rocksalt LiBr in Fm-3m, at 20 GPa by GGA-PBEsol => computed band gap E<sub>g</sub> 5.5 eV [experiment: LiBr (Fm-3m) at ambient pressure: band gap 7.6 eV]
AgAuSn8 in C222 by DFT-LDA => DOS within ~0.2 eV of E<sub>F</sub> 0.464 states/eV per atom
Fe<sub>2</sub>AsI, two-dimensional (2D) nanosheet, +0.5% in-plane uniaxial strain perpendicular to the shortest lattice vector by GGA-PBE => net magnetization 1.3 μB/atom
HfSn3S8 in R-3m, -1% uniaxial strain along [1-100] by GGA-PBE => energy difference ΔE with respect to the unstrained lattice 0.512 meV atom⁻¹, uniaxial stress (tension positive) -0.619 GPa
InGa5Sc2N8 in P-42m, +1% uniaxial strain along [001] by GGA-PBEsol => atomic volume 13 Å³/atom
CSi<sub>5</sub> in P3m1 by PET-OMat-S (machine-learned potential) => polycrystalline shear modulus in the Voigt-Reuss-Hill approximation 60.69 GPa, Hill-averaged Young's modulus 151.2 GPa, elastic stiffness constant C<sub>11</sub> 165.2 GPa, elastic stiffness constant C<sub>12</sub> 50.02 GPa, elastic stiffness constant C<sub>13</sub> 57.34 GPa, elastic stiffness constant C<sub>33</sub> 247.4 GPa
perovskite-type Mn4C in Pm-3m, -3% biaxial strain in the (111) plane by GGA-PBEsol (remark: doubtful) => DOS within ~0.2 eV of E<sub>F</sub> 0.821 states/eV per atom, degree of spin polarisation around E<sub>F</sub> 48.57 %, maximum local spin moment 2.853 μB
Li<sub>2</sub>TaNbS<sub>6</sub> in R3 by HSE06@PBE => computed band gap E<sub>g</sub> 1.8 eV
CaH<sub>2</sub>O<sub>2</sub>, two-dimensional (2D) nanosheet, strained +0.75% along both in-plane axes by GGA-PBE => conduction band minimum below the vacuum level 1.2 eV
Pd<sub>3</sub>Pt<sub>3</sub>GeSi<sub>2</sub> in P-6 by r²SCAN => computed band gap E<sub>g</sub> 0.0 eV
HoLaCo10 in Imm2 by GGA-PBE => unit-cell edge length a 7.867 Å, b-axis lattice constant 8.576 Å, length of lattice vector c 5.012 Å
Fe<sub>2</sub>Co<sub>4</sub>GePb in P4/mmm by GGA-PBE (remark: doubtful: it includes the strain energy of another functional's geometry) => enthalpy of formation 0.1 eV per atom
Zn<sub>2</sub>SSe in Pmn2<sub>1</sub> by GGA-PBE (remark: without LO-TO splitting) => maximum zone-center phonon frequency (no LO-TO splitting) 299 cm-1
SnGeSSe in Pmc21, +1% biaxial strain in the (001) plane by optB88-vdW => CBM effective mass 0.30 mₑ
MoPtTe<sub>4</sub> in P-6m2 by DFT-LDA => DOS within ~0.2 eV of E<sub>F</sub> 0.395 states/eV per atom
α-NaOH, +3% (001) biaxial strain by PBEsol+D3(BJ) => computed min. direct gap 2.770 eV
h-BN in P6<sub>3</sub>/mmc by GGA-PBEsol => computed band gap E<sub>g</sub> 3.4 eV [experiment: band gap 5.8 eV (hexagonal, 298 K)]
C in Fd-3m, +1.2% biaxial strain in the (001) plane by GGA-PBEsol => min. optical phonon freq. at Γ (imag. as negative) 1280 cm-1
Hg2AsBr in P3m1, No. 156 by PBE+D3(BJ) => DOS within ~0.2 eV of E<sub>F</sub> 0.146 states/eV per atom
ScIn3N4 in Cm by r²SCAN => CBM effective mass 0.15 mₑ
sphalerite ZnSe, (001) in-plane biaxial strain of +3%, no out-of-plane cell relaxation by GGA-PBEsol (remark: without LO-TO splitting) => maximum zone-center phonon frequency (no LO-TO splitting) 189 cm-1 [experiment: unstrained ZnSe (zinc blende, F-43m): highest zone-centre phonon 205 cm⁻¹ (powder, 300 K, Raman scattering)]
H3AlO3 in P212121, +2% biaxial strain in the (001) plane by GGA-PBE => energy difference ΔE with respect to the unstrained lattice 3.214 meV atom⁻¹, ⟨σ<sub>∥</sub>⟩ (tension positive) 4.213 GPa
HfSi<sub>5</sub>N<sub>8</sub> in I-4 by PET-OMat-S (machine-learned potential) => min. optical phonon freq. at Γ (imag. as negative) 86.37 cm-1
Sc3InN4 in C2/c by r²SCAN => enthalpy of formation -1.6 eV per atom